DFT-PBEsol predicts that Ge3Sn (R-3m) has a mean density of states in a window of roughly ±0.2 eV centred on E$_{F}$ of 0.058 states/eV per atom. DFT (r2SCAN) gives rhombohedral Na$_{3}$MoO$_{3}$F$_{3}$ (R3, No. 146) an a of 5.591 Å, a c-axis lattice parameter of 14.54 Å, a ρ$_{calc}$ of 3.416 g/cm³, a nearest-neighbor distance averaged over all atoms of 2.020 Å, a minimum first-shell coordination distance d$_{min}$ of Na of 2.246 Å and a d$_{max}$ from Na to its first coordination shell of 2.465 Å. In the lab, it shows a = 5.631, c = 14.546 Å (diffraction). TASK predicts that tetragonal Y$_{3}$Fe$_{2}$Zn (P4/mmm, No. 123) has a mean density of states in a window of roughly ±0.2 eV centred on E$_{F}$ of 1.290 states/eV per atom, a spin polarization near the Fermi level of -51.16 % and a maximum site-projected spin moment of 2.693 Bohr magnetons. HSEsol predicts that Cd2Mg3S3Se2 (Imm2) has an atomic volume of 24.5 Å3/atom. hybrid DFT (HSE06) gives orthorhombic ordered W$_{0.75}$Mo$_{0.25}$Ta$_{2}$ (Immm, No. 71) (under 16 GPa) an atomic volume of 16.2 Å3/atom. MACE-MPA-0 (machine-learned potential) gives tetragonal AgZnNO$_{4}$ (I$\bar{4}$, No. 82) (remark: doubtful: the cell is unstable against strain in DFT) a modulus of rigidity (Hill average) of 17.18 GPa, a polycrystalline Young's modulus (Hill) of 48.10 GPa, an elastic stiffness constant C$_{11}$ of 112.2 GPa, an elastic stiffness constant C$_{12}$ of 72.43 GPa, an elastic stiffness constant C$_{13}$ of 66.43 GPa and an elastic stiffness constant C$_{33}$ of 93.51 GPa. r2SCAN+D3(BJ) predicts that rhombohedral CaIn$_{2}$SnO$_{6}$ (R3, No. 146) has an average electron effective mass of 0.26 m_e. EAM (force field) predicts that cubic Ta$_{2}$WTi (F$\bar{4}$3m, No. 216) has a modulus of rigidity (Hill average) of 77.46 GPa, a polycrystalline Young's modulus (Hill) of 204.4 GPa, an elastic stiffness constant C$_{11}$ of 255.2 GPa, an elastic stiffness constant C$_{12}$ of 154.9 GPa, an elastic stiffness constant C$_{44}$ of 103.7 GPa and a Poisson's ratio from the Hill-averaged bulk and shear moduli of 0.319. rSCAN gives CsCl-type CoSi (Pm-3m) (-0.75% biaxial strain in the (001) plane) a maximum site-projected spin moment of 0.957 Bohr magnetons. DFT (r2SCAN) gives rhombohedral TiNb$_{4}$ (R$\bar{3}$m, No. 166) an atomic volume of 17.8 Å3/atom. DFT (LDA) gives tetragonal MnGa$_{2}$Se$_{4}$ (I$\bar{4}$, No. 82) (biaxial ε$_{∥}$ = -3.6%, (001) plane) (remark: doubtful: the gap is so narrow that the bands may be crossed or inverted) a calculated band gap of 0.11 eV. As measured, unstrained MnGa2Se4 (defective chalcopyrite, I-4) has a band gap of 2.67 eV (single crystal, 0 K, temperature-dependent optical absorption). r2SCAN+rVV10 gives tetragonal Al$_{3}$AsSb$_{2}$ (I$\bar{4}$m2, No. 119) (under uniaxial strain of -3% in the [001] direction) a calculated E$_{g}$ (direct) of 1.208 eV. DFT (r2SCAN) predicts that Hf2Mn3Fe (R-3m) (+1% uniaxial strain along [0001]) (remark: doubtful; without LO-TO splitting) has a highest optical phonon frequency at Γ of 327 cm⁻¹. DFT (LDA) gives tetragonal MoCo$_{4}$Rh$_{2}$Ga (P4/mmm, No. 123) (remark: doubtful: it includes the strain energy of another functional's geometry) a mixing energy relative to MoRh$_{6}$Ga and MoCo$_{6}$Ga in the P4/mmm structure of 33.88 meV atom⁻¹. DFT (LDA) predicts that tetragonal SrNbNO$_{2}$ (I4cm, No. 108) (under uniaxial strain of +1% in the [110] direction) has a calculated band gap of 1.19 eV. Experimentally, unstrained SrNbNO2 (alloy, I4/mcm) has a band gap of 1.9 eV (optical absorption edge). hybrid DFT (HSE06) predicts that ScSbSe (P4/nmm) (+4.5% uniaxial strain along [001]) has an atomic volume of 24.7 Å3/atom.